Relaxed structures from a DFT study of Cr on Ti's site in TiO2 (P42/mnm)

They can include metastable forms and reference structures, such as a clean host or a free molecule. Learned potentials proposed many of the starting structures, and made any amorphous part.

A periodic cell (CrO52Ti25, charge -2), relaxed in HSE06:
78
Lattice="9.1927 0 -2.9531 0 4.5963 -8.8593 4.5963 9.1927 0" pbc="T T T"
Cr 9.198 4.601 -11.794
O 8.245 5.555 -10.306
Ti 6.904 6.894 -10.33
O 10.094 8.294 -10.33
O 8.323 10.077 -10.333
Ti 11.513 11.495 -10.343
O 10.094 12.909 -10.329
Ti 9.193 4.596 -9.039
O 1.422 6.016 -8.852
O 10.601 6 -8.86
O 3.198 7.793 -8.851
Ti 9.204 9.206 -8.88
O 10.6 10.603 -8.854
O 7.814 12.37 -8.851
O 12.391 12.395 -8.87
Ti 4.61 4.595 -8.845
O 5.988 6.022 -8.844
O 7.78 7.81 -8.846
Ti 4.621 9.198 -8.8
O 6.023 10.579 -8.848
O 5.493 3.718 -7.379
O 3.702 5.487 -7.375
O 8.297 5.505 -7.379
Ti 2.274 6.883 -7.374
Ti 6.921 6.886 -7.375
O 5.488 8.305 -7.369
O 10.099 8.295 -7.374
O 3.709 10.096 -7.374
O 8.32 10.074 -7.376
O 12.896 10.104 -7.379
Ti 6.895 11.495 -7.357
Ti 11.527 11.473 -7.376
O 5.557 12.839 -7.356
Ti 9.2 4.619 -5.99
O 3.213 3.179 -5.882
O 7.78 3.214 -5.918
Ti 4.601 4.593 -5.889
O 6.006 6.007 -5.9
O 10.6 6.004 -5.91
O 3.199 7.796 -5.893
O 7.795 7.792 -5.901
Ti 9.194 9.194 -5.91
O 6.02 10.584 -5.881
O 10.589 10.618 -5.916
Ti 4.598 9.176 -5.814
O 8.249 0.956 -4.448
Ti 2.271 2.32 -4.401
Ti 6.904 2.297 -4.423
O 0.904 3.694 -4.419
O 5.482 3.725 -4.425
O 10.091 3.703 -4.425
O 3.7 5.503 -4.426
O 8.311 5.493 -4.43
Ti 2.306 6.901 -4.408
Ti 6.872 6.907 -4.412
Ti 11.521 6.914 -4.398
O 5.501 8.293 -4.422
O 10.097 8.311 -4.425
O 8.307 10.08 -4.421
O 7.776 3.218 -2.953
Ti 9.178 4.609 -3
O 6.019 5.991 -2.955
O 7.81 7.777 -2.954
Ti 9.185 9.206 -2.951
O 1.409 1.401 -2.931
O 5.985 1.43 -2.95
O 3.201 3.197 -2.948
Ti 4.593 4.593 -2.92
O 10.601 6.006 -2.949
O 3.197 7.796 -2.943
O 12.379 7.784 -2.948
Ti 4.61 9.207 -2.765
O 3.706 0.89 -1.471
O 5.476 3.723 -1.467
O 3.704 5.505 -1.47
Ti 6.895 6.915 -1.454
O 5.547 8.245 -1.493
Ti 2.285 2.313 -1.431

A periodic cell (CrO52Ti25, charge -2, net moment 2 μB), relaxed in HSE06 with forces of up to 0.16 eV/Å left:
78
Lattice="9.1927 0 -2.9531 0 4.5963 -8.8593 4.5963 9.1927 0" pbc="T T T"
O 8.273 5.529 -10.377
Ti 6.987 6.808 -10.338
O 10.091 8.293 -10.324
O 8.307 10.084 -10.329
Ti 11.521 11.503 -10.333
O 10.099 12.905 -10.327
O 1.423 6.009 -8.851
O 3.2 7.789 -8.851
Ti 9.188 9.223 -8.862
O 6.012 10.593 -8.867
O 10.594 10.598 -8.856
O 7.803 12.383 -8.869
Ti 4.609 4.602 -8.848
Ti 9.198 4.596 -8.827
O 6.005 6.004 -8.844
O 10.613 6.013 -8.848
O 7.789 7.789 -8.847
Ti 4.623 9.182 -8.84
O 12.374 12.381 -8.847
O 5.49 3.71 -7.375
O 3.705 5.491 -7.378
Ti 2.26 6.891 -7.368
Ti 6.912 6.902 -7.379
O 5.485 8.317 -7.376
O 10.096 8.295 -7.374
O 3.709 10.103 -7.378
O 8.317 10.07 -7.38
O 12.895 10.1 -7.386
Ti 11.493 11.484 -7.373
Ti 6.807 11.574 -7.37
O 5.529 12.864 -7.425
O 8.261 5.538 -7.286
Ti 9.214 4.615 -5.955
O 3.196 3.197 -5.891
O 7.781 3.198 -5.91
Ti 4.589 4.611 -5.885
O 5.987 6.018 -5.887
O 10.606 6.007 -5.903
O 3.203 7.801 -5.898
O 7.78 7.807 -5.892
Ti 4.588 9.19 -5.869
Ti 9.173 9.201 -5.932
O 6.007 10.605 -5.888
O 10.59 10.605 -5.906
O 12.887 10.108 -4.47
Ti 2.308 2.304 -4.414
Ti 6.904 2.303 -4.43
O 5.49 3.713 -4.433
O 10.099 3.7 -4.401
O 3.699 5.496 -4.428
O 8.304 5.499 -4.399
Ti 2.317 6.906 -4.408
Ti 6.88 6.891 -4.415
Ti 11.509 6.921 -4.402
O 5.494 8.308 -4.435
O 10.096 8.298 -4.424
O 8.315 10.078 -4.419
O 0.941 3.66 -4.33
O 5.997 1.414 -2.963
O 7.784 3.204 -2.963
Ti 9.191 4.607 -2.983
O 6.01 6.004 -2.954
O 3.197 7.792 -2.95
O 7.8 7.791 -2.95
O 12.382 7.786 -2.952
Ti 9.201 9.197 -2.959
O 1.427 1.393 -2.937
O 3.22 3.183 -2.938
Ti 4.606 4.571 -2.909
O 10.604 6.006 -2.944
Ti 4.617 9.213 -2.884
O 3.719 0.893 -1.47
O 5.478 3.727 -1.47
O 3.703 5.496 -1.478
Ti 6.899 6.917 -1.46
O 5.506 8.284 -1.514
Ti 2.293 2.301 -1.438
Cr 0.006 0.004 -0.006

A periodic cell (CrO52Ti25, charge -2, net moment 4 μB), relaxed in HSE06:
78
Lattice="9.1927 0 -2.9531 0 4.5963 -8.8593 4.5963 9.1927 0" pbc="T T T"
Ti 6.931 6.852 -10.354
Ti 11.52 11.502 -10.394
O 8.274 5.486 -10.306
O 10.077 8.299 -10.332
O 8.299 10.081 -10.334
O 10.086 12.896 -10.331
Cr 0.002 4.596 -8.859
Ti 4.6 4.604 -8.858
Ti 9.201 4.587 -8.9
O 1.416 6.004 -8.874
O 10.565 5.962 -8.931
O 3.2 7.794 -8.881
O 7.789 7.784 -8.856
Ti 4.599 9.167 -8.855
Ti 9.197 9.226 -8.865
O 6.005 10.606 -8.866
O 10.591 10.589 -8.85
O 7.789 12.389 -8.86
O 12.376 12.372 -8.85
O 5.996 6.003 -8.849
O 0.893 3.674 -7.354
O 5.491 3.7 -7.389
O 3.711 5.483 -7.384
O 8.305 5.494 -7.374
Ti 6.92 6.904 -7.392
O 5.51 8.312 -7.395
O 10.075 8.307 -7.376
O 3.72 10.098 -7.391
O 8.293 10.085 -7.379
O 12.895 10.081 -7.391
Ti 6.863 11.505 -7.361
Ti 11.488 11.497 -7.407
Ti 2.274 6.886 -7.327
O 3.231 7.822 -5.986
O 3.203 3.194 -5.907
O 7.777 3.184 -5.914
Ti 4.595 4.599 -5.891
Ti 9.22 4.615 -5.921
O 6.003 6.002 -5.909
O 7.791 7.786 -5.903
Ti 4.575 9.175 -5.891
Ti 9.2 9.19 -5.921
O 6.016 10.605 -5.898
O 10.591 10.594 -5.904
O 10.563 5.967 -5.825
Ti 6.932 2.283 -4.451
Ti 11.521 6.902 -4.483
O 12.901 10.115 -4.458
Ti 2.306 2.292 -4.405
O 0.899 3.708 -4.42
O 5.501 3.703 -4.432
O 10.074 3.69 -4.421
O 3.719 5.482 -4.435
O 8.283 5.477 -4.417
Ti 2.301 6.894 -4.43
Ti 6.874 6.885 -4.42
O 5.489 8.294 -4.437
O 10.083 8.305 -4.427
O 8.303 10.089 -4.422
O 1.417 1.416 -2.961
O 6.005 1.399 -2.951
O 3.203 3.199 -2.961
Ti 9.193 4.619 -2.957
O 6.004 6.005 -2.956
O 7.798 7.786 -2.963
Ti 9.192 9.183 -2.954
O 7.789 3.182 -2.946
Ti 4.597 4.561 -2.947
O 10.594 5.994 -2.93
O 3.229 7.826 -2.88
O 12.378 7.784 -2.938
Ti 4.593 9.2 -2.912
O 3.707 0.892 -1.48
O 5.495 3.707 -1.478
O 3.716 5.49 -1.479
Ti 6.861 6.934 -1.457
O 5.52 8.302 -1.505
Ti 2.272 2.285 -1.417

A periodic cell (CrO52Ti25, charge +2), relaxed in DD-RSH-CAM with forces of up to 0.32 eV/Å left:
78
Lattice="9.1927 0 -2.9531 0 4.5963 -8.8593 4.5963 9.1927 0" pbc="T T T"
O 8.375 5.39 -10.546
Ti 6.697 7.058 -10.341
O 10.076 8.31 -10.338
O 8.3 10.081 -10.336
O 10.103 12.893 -10.348
Ti 11.379 11.415 -10.205
Ti 4.609 4.571 -8.862
O 1.44 6.04 -8.87
O 6.022 6.007 -8.889
O 10.586 6.003 -8.882
O 3.191 7.813 -8.865
O 7.779 7.773 -8.886
Ti 9.085 9.165 -8.852
O 6.005 10.606 -8.859
O 7.804 12.372 -8.865
O 12.391 12.369 -8.861
Ti 9.306 4.497 -8.802
Ti 4.521 9.191 -8.81
O 10.596 10.599 -8.82
O 0.883 3.716 -7.448
O 5.484 3.727 -7.372
O 3.712 5.498 -7.403
O 8.307 5.456 -7.406
Ti 6.926 6.821 -7.376
Ti 2.239 6.864 -7.439
O 5.473 8.324 -7.387
O 10.072 8.31 -7.389
O 3.7 10.104 -7.371
O 8.298 10.072 -7.375
Ti 6.855 11.522 -7.411
O 12.923 10.08 -7.337
Ti 11.597 11.437 -7.311
Ti 4.565 4.62 -5.987
O 3.174 3.207 -5.907
O 7.794 3.178 -5.862
Ti 9.157 4.572 -5.87
O 6.011 6.007 -5.913
O 10.571 6.003 -5.916
O 3.192 7.817 -5.901
O 7.798 7.771 -5.915
Ti 4.638 9.228 -5.935
Ti 9.185 9.174 -5.93
O 5.998 10.616 -5.911
O 10.624 10.605 -5.871
Ti 11.354 6.833 -4.54
Ti 2.331 7.003 -4.513
Ti 2.382 2.271 -4.43
Ti 6.693 2.45 -4.391
O 0.884 3.693 -4.431
O 5.449 3.746 -4.423
O 10.077 3.721 -4.429
O 3.684 5.527 -4.445
O 8.3 5.488 -4.43
Ti 6.939 6.844 -4.42
O 5.502 8.302 -4.421
O 10.09 8.303 -4.418
O 8.304 10.088 -4.435
O 8.375 0.795 -4.213
O 3.178 3.218 -2.976
Ti 4.456 4.728 -2.967
O 5.981 6.032 -2.955
O 7.779 7.794 -2.954
Ti 4.727 9.085 -2.982
Cr 13.503 9.125 -2.95
O 1.408 1.387 -2.937
O 5.974 1.445 -2.948
O 7.759 3.202 -2.949
Ti 9.207 4.545 -2.92
O 10.628 6.038 -2.941
O 3.18 7.796 -2.943
O 12.48 7.878 -2.945
Ti 9.161 9.161 -2.94
O 3.719 0.89 -1.482
Ti 2.286 2.26 -1.473
O 5.445 3.75 -1.484
O 3.674 5.528 -1.472
Ti 6.865 6.892 -1.451
O 5.471 8.307 -1.405

A periodic cell (CrO52Ti25, charge +1, net moment 1 μB), relaxed in DD-RSH-CAM with forces of up to 0.17 eV/Å left:
78
Lattice="9.1927 0 -2.9531 0 4.5963 -8.8593 4.5963 9.1927 0" pbc="T T T"
O 8.325 5.469 -10.419
Ti 6.839 6.918 -10.328
O 10.07 8.323 -10.338
O 8.293 10.097 -10.327
O 10.093 12.895 -10.342
Ti 11.382 11.381 -10.209
Ti 9.194 4.622 -8.873
O 1.44 6.048 -8.865
O 6.01 6.008 -8.859
O 10.595 6.017 -8.866
O 3.19 7.803 -8.862
O 7.779 7.778 -8.862
O 6.001 10.614 -8.851
O 7.796 12.382 -8.854
O 12.366 12.373 -8.866
Ti 4.591 4.583 -8.841
Ti 9.116 9.137 -8.845
Ti 4.535 9.175 -8.848
O 10.584 10.591 -8.822
O 0.864 3.749 -7.456
O 5.487 3.714 -7.366
O 3.715 5.493 -7.384
O 8.289 5.488 -7.401
Ti 2.24 6.864 -7.435
Ti 6.873 6.872 -7.355
O 5.479 8.319 -7.372
O 10.071 8.309 -7.383
O 3.694 10.106 -7.377
O 8.291 10.086 -7.375
Ti 6.857 11.512 -7.4
O 12.897 10.102 -7.349
Ti 11.544 11.506 -7.328
O 3.173 3.209 -5.905
O 7.788 3.187 -5.881
Ti 9.175 4.548 -5.92
Ti 4.581 4.601 -5.914
O 6.002 6.015 -5.896
O 10.574 5.998 -5.933
O 3.198 7.817 -5.903
O 7.781 7.788 -5.9
Ti 4.642 9.216 -5.896
Ti 9.174 9.201 -5.913
O 5.992 10.63 -5.91
O 10.614 10.606 -5.882
Ti 11.364 6.8 -4.553
Ti 2.359 6.976 -4.509
Ti 2.345 2.316 -4.425
Ti 6.836 2.299 -4.382
O 0.871 3.719 -4.447
O 5.486 3.716 -4.416
O 10.069 3.73 -4.433
O 3.707 5.507 -4.429
O 8.296 5.502 -4.429
Ti 6.919 6.876 -4.412
O 5.481 8.328 -4.403
O 10.085 8.3 -4.419
O 8.297 10.089 -4.43
O 8.326 0.877 -4.329
O 3.186 3.209 -2.966
Ti 4.567 4.619 -2.954
Ti 9.169 4.568 -2.954
Cr 13.59 9.041 -2.956
O 1.399 1.415 -2.945
O 5.988 1.422 -2.942
O 7.767 3.215 -2.94
O 5.992 6.029 -2.937
O 10.629 6.045 -2.949
O 3.168 7.786 -2.937
O 7.769 7.803 -2.94
O 12.478 7.889 -2.946
Ti 4.618 9.196 -2.933
Ti 9.174 9.156 -2.939
O 3.711 0.89 -1.474
Ti 2.286 2.249 -1.472
O 5.477 3.714 -1.471
O 3.689 5.509 -1.467
Ti 6.887 6.875 -1.451
O 5.453 8.347 -1.393

A periodic cell (CrO52Ti25, net moment 2 μB), relaxed in DD-RSH-CAM:
78
Lattice="9.1927 0 -2.9531 0 4.5963 -8.8593 4.5963 9.1927 0" pbc="T T T"
O 8.325 5.466 -10.381
Ti 6.902 6.887 -10.346
O 10.085 8.303 -10.341
O 8.308 10.088 -10.335
Ti 11.511 11.505 -10.337
O 10.088 12.903 -10.339
Cr 0.01 4.608 -8.857
Ti 4.596 4.601 -8.857
Ti 9.213 4.578 -8.876
O 1.364 5.958 -8.858
O 6.019 5.996 -8.865
O 10.595 6.001 -8.856
O 3.168 7.761 -8.86
O 7.795 7.775 -8.866
Ti 4.597 9.186 -8.854
Ti 9.193 9.202 -8.857
O 6.005 10.593 -8.859
O 10.611 10.609 -8.864
O 7.786 12.377 -8.859
O 12.388 12.387 -8.857
O 0.897 3.702 -7.381
O 5.487 3.707 -7.382
O 3.705 5.483 -7.385
O 8.308 5.487 -7.379
Ti 2.288 6.887 -7.376
Ti 6.908 6.888 -7.389
O 5.483 8.297 -7.387
O 10.088 8.304 -7.382
O 3.71 10.082 -7.386
O 8.31 10.078 -7.386
O 12.899 10.08 -7.381
Ti 6.878 11.509 -7.386
Ti 11.489 11.489 -7.381
O 3.188 3.183 -5.907
O 7.789 3.191 -5.906
Ti 4.607 4.596 -5.9
Ti 9.187 4.605 -5.91
O 6.007 6.004 -5.905
O 10.609 6.011 -5.899
O 3.184 7.776 -5.914
O 7.785 7.784 -5.906
Ti 4.6 9.187 -5.9
Ti 9.194 9.193 -5.912
O 6.004 10.598 -5.905
O 10.605 10.603 -5.905
Ti 2.306 2.292 -4.436
Ti 6.919 2.281 -4.427
O 0.892 3.708 -4.433
O 5.483 3.711 -4.426
O 10.083 3.705 -4.425
O 3.704 5.484 -4.428
O 8.309 5.492 -4.426
Ti 2.3 6.891 -4.424
Ti 6.887 6.904 -4.428
Ti 11.511 6.903 -4.426
O 5.484 8.302 -4.431
O 10.087 8.307 -4.427
O 8.304 10.082 -4.43
O 12.898 10.09 -4.43
O 1.405 1.4 -2.956
O 6.006 1.412 -2.952
O 7.788 3.194 -2.953
Ti 4.604 4.591 -2.953
Ti 9.199 4.598 -2.957
O 10.623 6.026 -2.952
O 3.197 7.786 -2.956
O 12.424 7.825 -2.953
Ti 9.196 9.186 -2.953
O 3.18 3.179 -2.945
O 5.998 6.012 -2.945
O 7.774 7.791 -2.947
Ti 4.588 9.205 -2.929
O 3.704 0.886 -1.472
Ti 2.289 2.291 -1.484
O 5.484 3.7 -1.476
O 3.707 5.486 -1.471
Ti 6.891 6.894 -1.466
O 5.467 8.322 -1.434

A periodic cell (CrO52Ti25, charge -1, net moment 3 μB), relaxed in DD-RSH-CAM with forces of up to 0.20 eV/Å left:
78
Lattice="9.1927 0 -2.9531 0 4.5963 -8.8593 4.5963 9.1927 0" pbc="T T T"
Ti 11.509 11.498 -10.358
O 8.29 5.5 -10.288
Ti 6.93 6.858 -10.335
O 10.083 8.302 -10.333
O 8.306 10.079 -10.335
O 10.083 12.899 -10.332
Cr 0.002 4.596 -8.859
Ti 4.594 4.6 -8.855
Ti 9.196 4.591 -8.889
O 1.424 6.019 -8.857
O 5.999 6.006 -8.853
O 10.604 6.007 -8.859
O 3.196 7.79 -8.858
O 7.782 7.789 -8.854
Ti 4.607 9.185 -8.856
Ti 9.189 9.213 -8.863
O 6.002 10.611 -8.857
O 10.598 10.603 -8.857
O 7.776 12.387 -8.858
O 12.377 12.378 -8.862
O 5.485 3.707 -7.386
O 3.708 5.485 -7.38
O 8.3 5.491 -7.373
Ti 2.284 6.889 -7.393
Ti 6.905 6.894 -7.386
O 5.489 8.305 -7.386
O 10.085 8.302 -7.38
O 3.71 10.083 -7.382
O 8.305 10.081 -7.382
O 12.897 10.086 -7.394
Ti 6.865 11.518 -7.371
Ti 11.493 11.483 -7.386
O 0.905 3.691 -7.335
O 3.199 3.186 -5.899
O 7.784 3.193 -5.913
Ti 4.605 4.594 -5.895
Ti 9.2 4.603 -5.924
O 6.007 6.004 -5.905
O 10.601 6.003 -5.909
O 3.192 7.786 -5.903
O 7.786 7.784 -5.906
Ti 4.59 9.187 -5.888
Ti 9.193 9.194 -5.915
O 6.01 10.595 -5.898
O 10.595 10.602 -5.912
O 12.889 10.098 -4.477
Ti 2.302 2.304 -4.427
Ti 6.931 2.269 -4.439
O 0.895 3.703 -4.419
O 5.488 3.708 -4.43
O 10.083 3.706 -4.429
O 3.708 5.487 -4.431
O 8.305 5.483 -4.427
Ti 2.302 6.893 -4.428
Ti 6.889 6.896 -4.427
Ti 11.511 6.897 -4.419
O 5.492 8.298 -4.439
O 10.085 8.304 -4.432
O 8.308 10.082 -4.425
O 1.416 1.41 -2.95
O 6.017 1.401 -2.953
O 3.195 3.186 -2.955
O 7.792 3.178 -2.955
Ti 9.189 4.602 -2.955
O 6.011 5.999 -2.957
O 10.597 5.999 -2.954
O 3.189 7.781 -2.954
O 7.795 7.783 -2.959
O 12.369 7.77 -2.955
Ti 9.198 9.187 -2.956
Ti 4.605 4.575 -2.948
Ti 4.603 9.195 -2.92
O 3.711 0.89 -1.48
Ti 2.285 2.293 -1.455
O 5.487 3.71 -1.476
O 3.71 5.487 -1.48
Ti 6.865 6.924 -1.478
O 5.503 8.289 -1.523

A periodic cell (CrO52Ti25, charge -2), relaxed in DD-RSH-CAM with forces of up to 0.11 eV/Å left:
78
Lattice="9.1927 0 -2.9531 0 4.5963 -8.8593 4.5963 9.1927 0" pbc="T T T"
Ti 6.916 6.883 -10.327
O 10.088 8.298 -10.324
O 8.319 10.073 -10.332
Ti 11.51 11.492 -10.349
O 10.087 12.909 -10.324
O 8.248 5.555 -10.248
Ti 9.193 4.596 -8.99
Cr 0.005 4.602 -8.853
O 10.609 6.011 -8.859
Ti 9.199 9.213 -8.874
O 10.598 10.602 -8.853
O 12.38 12.386 -8.868
Ti 4.605 4.598 -8.845
O 1.445 6.039 -8.849
O 5.988 6.025 -8.84
O 3.205 7.802 -8.85
O 7.777 7.807 -8.84
Ti 4.621 9.196 -8.814
O 6.016 10.6 -8.846
O 7.796 12.378 -8.85
O 5.486 3.721 -7.383
O 3.706 5.485 -7.37
O 8.298 5.505 -7.366
Ti 2.28 6.892 -7.378
Ti 6.917 6.891 -7.375
O 5.489 8.313 -7.372
O 10.092 8.301 -7.373
O 3.713 10.095 -7.375
O 8.318 10.074 -7.373
O 12.896 10.102 -7.392
Ti 6.882 11.506 -7.352
Ti 11.519 11.476 -7.38
O 0.956 3.65 -7.293
Ti 9.198 4.617 -5.969
O 3.214 3.18 -5.881
O 7.775 3.212 -5.924
Ti 4.604 4.591 -5.889
O 6.008 6.01 -5.899
O 10.6 6.003 -5.914
O 3.199 7.794 -5.888
O 7.791 7.79 -5.9
Ti 9.191 9.201 -5.91
O 6.025 10.586 -5.876
O 10.585 10.619 -5.919
Ti 4.597 9.177 -5.833
O 12.841 10.148 -4.508
Ti 2.281 2.32 -4.402
Ti 6.913 2.288 -4.43
O 0.901 3.696 -4.408
O 5.482 3.724 -4.426
O 10.087 3.705 -4.423
O 3.708 5.497 -4.426
O 8.31 5.486 -4.426
Ti 2.305 6.9 -4.41
Ti 6.878 6.906 -4.414
Ti 11.514 6.908 -4.402
O 5.5 8.293 -4.432
O 10.094 8.313 -4.428
O 8.313 10.078 -4.414
O 7.783 3.199 -2.952
Ti 9.179 4.607 -2.987
O 6.022 5.992 -2.959
O 10.595 5.998 -2.951
O 7.811 7.775 -2.957
O 12.354 7.76 -2.95
Ti 9.192 9.201 -2.951
O 1.419 1.412 -2.932
O 6.004 1.42 -2.95
O 3.201 3.196 -2.948
Ti 4.602 4.587 -2.925
O 3.19 7.787 -2.944
Ti 4.611 9.206 -2.81
O 5.552 8.245 -1.552
O 3.714 0.89 -1.474
O 5.479 3.725 -1.467
O 3.712 5.5 -1.473
Ti 6.887 6.92 -1.459
Ti 2.291 2.313 -1.428

A periodic cell (CrO52Ti25, charge -2, net moment 4 μB), relaxed in DD-RSH-CAM with forces of up to 0.13 eV/Å left:
78
Lattice="9.1927 0 -2.9531 0 4.5963 -8.8593 4.5963 9.1927 0" pbc="T T T"
O 8.289 5.492 -10.289
Ti 6.942 6.87 -10.339
O 10.096 8.316 -10.324
O 8.319 10.093 -10.329
Ti 11.5 11.497 -10.336
O 10.064 12.919 -10.322
Ti 9.175 4.571 -8.889
O 10.61 6.018 -8.859
O 3.2 7.799 -8.857
O 7.781 7.78 -8.851
Ti 9.215 9.24 -8.854
O 6.01 10.612 -8.856
Ti 4.606 4.613 -8.848
O 1.431 6.032 -8.847
O 5.998 6.003 -8.843
Ti 4.608 9.18 -8.849
O 10.568 10.572 -8.755
O 7.781 12.392 -8.849
O 12.414 12.419 -8.755
O 5.479 3.718 -7.375
O 3.705 5.498 -7.369
O 8.311 5.504 -7.359
Ti 2.279 6.886 -7.364
Ti 6.925 6.9 -7.384
Ti 11.481 6.889 -7.351
O 5.501 8.302 -7.382
O 10.075 8.294 -7.362
O 3.733 10.069 -7.379
O 8.289 10.074 -7.366
O 12.91 10.086 -7.387
Ti 6.868 11.512 -7.358
Ti 11.501 11.5 -7.398
O 0.9 3.686 -7.334
O 3.199 3.194 -5.898
O 7.781 3.197 -5.889
Ti 4.6 4.6 -5.884
Ti 9.219 4.62 -5.915
O 6.005 6.007 -5.897
O 10.6 5.999 -5.931
O 3.2 7.799 -5.898
O 7.786 7.785 -5.897
Ti 4.577 9.173 -5.892
Ti 9.202 9.208 -5.902
O 6.013 10.607 -5.89
O 10.59 10.6 -5.879
O 12.904 10.112 -4.479
Ti 2.295 2.303 -4.407
Ti 6.933 2.284 -4.442
O 0.909 3.713 -4.406
O 5.489 3.717 -4.422
O 10.081 3.696 -4.429
O 3.711 5.491 -4.423
O 8.296 5.48 -4.426
Ti 6.883 6.897 -4.421
Ti 11.527 6.927 -4.363
O 5.501 8.299 -4.435
O 10.076 8.312 -4.423
O 8.3 10.09 -4.417
Ti 9.21 4.635 -2.955
O 10.574 5.974 -3.042
O 3.196 7.792 -2.972
O 7.799 7.785 -2.954
O 12.409 7.811 -3.042
O 1.42 1.418 -2.949
O 6.01 1.401 -2.943
O 3.204 3.198 -2.949
O 7.788 3.175 -2.94
Ti 4.603 4.577 -2.928
O 6.016 6.006 -2.949
Ti 4.587 9.191 -2.921
Ti 9.199 9.204 -2.944
O 3.699 0.903 -1.469
O 5.496 3.707 -1.473
O 3.721 5.487 -1.475
Ti 6.872 6.938 -1.464
O 5.523 8.303 -1.526
Ti 2.286 2.301 -1.445
Cr 0.007 0.002 -0.007

A periodic cell (CrO52Ti25, charge -2, net moment 4 μB), relaxed in DD-RSH-CAM with forces of up to 0.13 eV/Å left:
78
Lattice="9.1927 0 -2.9531 0 4.5963 -8.8593 4.5963 9.1927 0" pbc="T T T"
Ti 11.514 11.498 -10.37
O 8.275 5.488 -10.298
Ti 6.922 6.86 -10.346
O 10.072 8.306 -10.331
O 8.298 10.084 -10.336
O 10.083 12.899 -10.334
O 10.574 5.973 -8.951
Cr 0.002 4.596 -8.859
Ti 4.601 4.593 -8.856
Ti 9.209 4.604 -8.904
O 1.426 6.015 -8.872
O 3.2 7.794 -8.881
O 7.787 7.782 -8.857
Ti 4.604 9.174 -8.859
Ti 9.193 9.221 -8.861
O 6.003 10.611 -8.866
O 10.596 10.593 -8.854
O 7.782 12.389 -8.858
O 12.377 12.37 -8.852
O 6.002 6.003 -8.849
O 5.491 3.698 -7.394
O 3.718 5.476 -7.384
O 8.315 5.501 -7.371
Ti 2.281 6.883 -7.364
Ti 6.913 6.898 -7.388
O 5.508 8.311 -7.395
O 10.058 8.327 -7.378
O 3.721 10.092 -7.395
O 8.291 10.089 -7.379
O 12.89 10.069 -7.394
Ti 6.861 11.504 -7.365
Ti 11.503 11.494 -7.398
O 0.894 3.677 -7.346
O 3.226 7.816 -6
O 3.197 3.19 -5.906
O 7.779 3.181 -5.915
Ti 4.601 4.587 -5.892
Ti 9.226 4.626 -5.916
O 6.008 6.003 -5.91
O 7.786 7.785 -5.902
Ti 4.567 9.162 -5.896
Ti 9.194 9.202 -5.92
O 6.015 10.607 -5.896
O 10.596 10.598 -5.905
O 10.568 5.972 -5.811
O 12.899 10.111 -4.466
Ti 2.291 2.294 -4.415
Ti 6.933 2.284 -4.446
O 0.904 3.72 -4.417
O 5.502 3.699 -4.433
O 10.073 3.697 -4.416
O 3.736 5.461 -4.434
O 8.285 5.478 -4.416
Ti 2.301 6.894 -4.429
Ti 6.881 6.891 -4.424
Ti 11.513 6.905 -4.448
O 5.479 8.287 -4.44
O 10.076 8.312 -4.428
O 8.303 10.091 -4.417
O 1.417 1.418 -2.959
O 6.012 1.399 -2.953
O 3.197 3.195 -2.957
Ti 4.6 4.567 -2.951
Ti 9.189 4.613 -2.953
O 6.006 6.006 -2.954
O 7.792 7.785 -2.963
Ti 9.191 9.194 -2.956
O 7.79 3.177 -2.946
O 10.593 5.995 -2.93
O 3.22 7.815 -2.86
O 12.368 7.774 -2.94
Ti 4.585 9.184 -2.908
O 3.71 0.89 -1.478
O 5.496 3.704 -1.476
O 3.722 5.482 -1.481
Ti 6.871 6.927 -1.466
O 5.519 8.3 -1.513
Ti 2.279 2.291 -1.442
